| Formula | Symmetry | Case | experiment | Method | Remark | Result |
|---|---|---|---|---|---|---|
| WMo3S6Te2 | Pm | neutral H at an interstitial site (H_i), calculated in a cell of 24 atoms | - | r²SCAN+rVV10 | - | calculated maximum bandgap in the neighbourhood of the Fermi energy 0.579 eV; calculated energy gap between occupied and unoccupied states 0.000 eV |
| HfSnS4 | P3m1 | - | - | vdW-DF2 | - | calculated maximum bandgap in the neighbourhood of the Fermi energy 1.131 eV; calculated energy gap between occupied and unoccupied states 1.131 eV |
| NaGdSe2 | R-3m | S on the Se site (S_Se), 12.5% S-doped | - | HSE06 | - | calculated maximum bandgap in the neighbourhood of the Fermi energy 2.354 eV; calculated energy gap between occupied and unoccupied states 2.354 eV; total spin magnetic moment of the cell 28 Bohr magnetons; largest local spin magnetic moment μ_spin 7.029 Bohr magnetons |
| chalcopyrite CuBS2 | - | Sn on the B site (Sn_B), sublattice concentration 1/8 | undoped CuBS2 (I-42d): band gap 3.61 eV (powder, UV-Vis diffuse reflectance) | HSE06 | - | calculated maximum bandgap in the neighbourhood of the Fermi energy 1.357 eV; calculated energy gap between occupied and unoccupied states 0.000 eV |
| In2GaAlP4 | Pc | neutral In-on-Al antisite, 32-atom cell | undoped Al0.25Ga0.25In0.5P (alloy, F-43m): band gap 2.25 eV (disordered alloy, at direct-indirect crossover composition) | PBE0 | - | calculated maximum bandgap in the neighbourhood of the Fermi energy 2.607 eV; calculated energy gap between occupied and unoccupied states 2.607 eV |
| SrHfO3 | R-3 | - | SrHfO3 (cubic perovskite, Pm-3m): band gap 6.1 eV | evGW0@r²SCAN | - | calculated maximum bandgap in the neighbourhood of the Fermi energy 6.343 eV; calculated energy gap between occupied and unoccupied states 6.343 eV |
| Ba2Si | Pnma | As on the Si site (As_Si), sublattice concentration 1/8 | - | HSE06 | - | calculated maximum bandgap in the neighbourhood of the Fermi energy 0.346 eV; calculated energy gap between occupied and unoccupied states 0.000 eV |
| GeBi2Te4 | R-3m | - | band gap 0.18 eV | HSEsol | - | calculated maximum bandgap in the neighbourhood of the Fermi energy 0.999 eV; calculated energy gap between occupied and unoccupied states 0.999 eV |
| SrCaSn2O6 | Pmn21 | Sb on the Ca site (Sb_Ca), sublattice concentration 1/4 | - | r²SCAN+rVV10 | - | calculated maximum bandgap in the neighbourhood of the Fermi energy 2.049 eV; calculated energy gap between occupied and unoccupied states 0.000 eV |
| Pb6Se5Te | P-3m1 | - | - | HSE06 | - | calculated maximum bandgap in the neighbourhood of the Fermi energy 0.887 eV; calculated energy gap between occupied and unoccupied states 0.887 eV |
| Ag2Ga2STe3 | C2 | neutral Ga monovacancy (V_Ga), calculated in a cell of 32 atoms | - | HSE06 | - | calculated maximum bandgap in the neighbourhood of the Fermi energy 1.210 eV; calculated energy gap between occupied and unoccupied states 0.000 eV |
| TiSi5C6 | R3 | - | - | HSE06 | - | calculated maximum bandgap in the neighbourhood of the Fermi energy 2.748 eV; calculated energy gap between occupied and unoccupied states 2.748 eV |
| Ba2Sc2O5 | Pbam | Se on the O site (Se_O) (site 2 of 3), sublattice concentration 1/20 | - | HSE06 | - | calculated maximum bandgap in the neighbourhood of the Fermi energy 3.474 eV; calculated energy gap between occupied and unoccupied states 3.474 eV |
| chalcopyrite CdSiAs2 | I-42d | - | band gap 1.55 eV (chalcopyrite) | LAK | - | calculated maximum bandgap in the neighbourhood of the Fermi energy 1.486 eV; calculated energy gap between occupied and unoccupied states 1.486 eV |
| HfVBr6 | P-31m | - | - | HSE06+D3(BJ) | - | calculated maximum bandgap in the neighbourhood of the Fermi energy 2.272 eV; calculated energy gap between occupied and unoccupied states 2.272 eV; largest local spin magnetic moment μ_spin 2.589 Bohr magnetons |
| ZrW2O8 | Pmn21 | Ta on the Zr site (Ta_Zr), sublattice concentration 1/4 | undoped ZrW2O8 (P213): optical gap 4.0 eV (at an unstated temperature) | r²SCANh | - | calculated maximum bandgap in the neighbourhood of the Fermi energy 3.918 eV; total spin magnetic moment of the cell 1 Bohr magnetons; largest local spin magnetic moment μ_spin 0.263 Bohr magnetons |
| ordered Zr0.75Ti0.25O2 | I-42m | neutral O monovacancy (V_O) (3-fold site), calculated in a cell of 24 atoms | - | HSE06 | - | calculated maximum bandgap in the neighbourhood of the Fermi energy 3.008 eV; calculated energy gap between occupied and unoccupied states 1.444 eV |
| scheelite-type ScVO4 | - | Sb on the Sc site (Sb_Sc), sublattice concentration 1/4 | undoped ScVO4 (I41/amd): optical gap 3.49 eV (77 K, lowest band of the luminescence excitation spectrum) | HSE06 | - | calculated maximum bandgap in the neighbourhood of the Fermi energy 2.601 eV; calculated energy gap between occupied and unoccupied states 2.601 eV |
| Mg2CdZn5O8 | R3m | neutral Mg-on-Zn antisite defect (Mg_Zn) (site 2 of 5), calculated in a cell of 48 atoms | - | RS-DDH | - | calculated maximum bandgap in the neighbourhood of the Fermi energy 2.388 eV; calculated energy gap between occupied and unoccupied states 2.388 eV |
| SnTi3O7 | P21/m | - | - | HSE06 | - | calculated maximum bandgap in the neighbourhood of the Fermi energy 2.524 eV; calculated energy gap between occupied and unoccupied states 2.524 eV |
| zinc-blende ZnS | F-43m | Sn on the Zn site (Sn_Zn), sublattice concentration 1/16 | undoped ZnS (sphalerite, F-43m): band gap 3.6 eV | GGA-PBEsol | - | calculated maximum bandgap in the neighbourhood of the Fermi energy 1.072 eV; calculated energy gap between occupied and unoccupied states 1.072 eV |
| scheelite-type CaMoO4 | I41/a | K on the Mo site (K_Mo), sublattice concentration 1/8 | undoped CaMoO4 (I41/a): band gap 4.76 eV (single crystal, optical absorption edge) | HSE06 | doubtful | calculated maximum bandgap in the neighbourhood of the Fermi energy 2.700 eV |
| CaZn7O8 | P3m1 | S on the O site (S_O) (site 1 of 4), 12.5% S-doped | - | LAK | - | calculated maximum bandgap in the neighbourhood of the Fermi energy 1.732 eV; calculated energy gap between occupied and unoccupied states 1.732 eV |
| CN | Pnnm | Be substituting for N, 6.25% Be | - | HSE06 | - | calculated maximum bandgap in the neighbourhood of the Fermi energy 2.556 eV; calculated energy gap between occupied and unoccupied states 1.186 eV; total spin magnetic moment of the cell 1 Bohr magnetons; largest local spin magnetic moment μ_spin 0.250 Bohr magnetons |